Task: estimate the PBEsol result for HgBe4S5 (I-4m2) (uniaxial [110] strain of -3%, laterally clamped).
Answer: minimum optical phonon frequency ω_min at the Γ point (imaginary modes negative) 28.48 cm^-1, mean clamped-ion dielectric constant 6.310 and mean long-wavelength refractive index 2.512

Q: What does PBEsol give for ordered Sr0.75Ca1.25As (C2)?
A: The E_f is -0.90 eV per atom.

Task: estimate the EAM (force field) result for Co2AlNi2 (C2/m).
Answer: isotropic shear modulus μ (Hill approximation) 46.05 GPa, modulus of elasticity (Hill average) 123.6 GPa, Poisson's ratio (Voigt–Reuss–Hill average) 0.342, polycrystalline longitudinal elastic wave velocity v_l 5.129 km s⁻¹, transverse acoustic velocity v_T in polycrystalline form 2.515 km s⁻¹ and θ_D^el 367.7 K

Q: What does PBEsol give for Heusler MnCo2Ge (-0.8% axial strain in the [111] direction)?
A: The volume per atom is 11.2 A^3/atom.

Task: estimate the r2SCAN result for Mg2Hg4TeSSe4 (C2/m).
Answer: volumetric mass density 7.883 g/cm^3, avg. NN distance r_NN 2.742 Å, lattice constant a 6.930 Å, lattice parameter b 12.29 Å, c 6.916 Å and conventional unit-cell parameter β 108.4 °

Task: estimate the r²SCAN+rVV10 result for Sr3PdAs4 (Immm) (+2.4% biaxial strain in the (001) plane).
Answer: density of states N(E) averaged over approximately E_F ± 0.2 eV 0.219 states/eV per atom, E(ε) − E(0) 9.065 meV per atom and average in-plane normal stress (+ tensile, − compressive) 2.196 GPa

Task: estimate the PBEsol result for delafossite AgAlO2 (R-3m) (at 6 GPa) (remark: without LO-TO splitting).
Answer: highest optical phonon frequency at Γ 724 cm^-1
Experimentally, AgAlO2 (3-layer polytype, R-3m) at ambient pressure has a highest zone-centre phonon of 711 cm⁻¹ (powder, Raman).

Q: What does PBEsol give for Sr4P2HBr (R-3m) (remark: doubtful)?
A: The hole effective mass (harmonic mean over directions) is 0.900 m_e.

Q: What does rVV10 give for In2Sb2S3Se3 (R3m) (biaxial ε_∥ = +1%, (0001) plane) (remark: without LO-TO splitting)?
A: The highest optical phonon frequency at Γ is 248 cm^-1.

Task: estimate the AM05 result for Cs3TeF (Pm-3m).
Answer: volume per atom 39.9 A^3/atom

Task: estimate the MACE-MPA-0 (machine-learned potential) result for NaGaSnO4 (I-4).
Answer: minimum optical phonon frequency ω_min at the Γ point (imaginary modes negative) 123.9 cm^-1

Q: What does r2SCAN give for In5P4Sb (Cm) (+1% uniaxial strain along [100])?
A: The E(ε) − E(0) is 0.836 meV per atom and the uniaxial stress (+ tensile, − compressive) is 0.976 GPa.

Q: What does PET-OMat-S (machine-learned potential) give for Mn2GaC MAX phase (P63/mmc)?
A: The volume per atom is 11.2 A^3/atom.

Q: What does HISS give for Cd3In2GaP3Se3 (Cm)?
A: The polycrystalline longitudinal elastic wave velocity v_l is 4.536 km s⁻¹, the transverse acoustic velocity v_T in polycrystalline form is 2.401 km s⁻¹ and the θ_D^el is 271.0 K.

Q: What does r2SCAN give for Al2BP3 (P3m1) (at 6 GPa) (remark: without LO-TO splitting)?
A: The highest optical phonon frequency at Γ is 739 cm^-1.

Task: estimate the HSE06 result for LiAlS2 (R-3m) (remark: without LO-TO splitting).
Answer: highest optical phonon frequency at Γ 615 cm^-1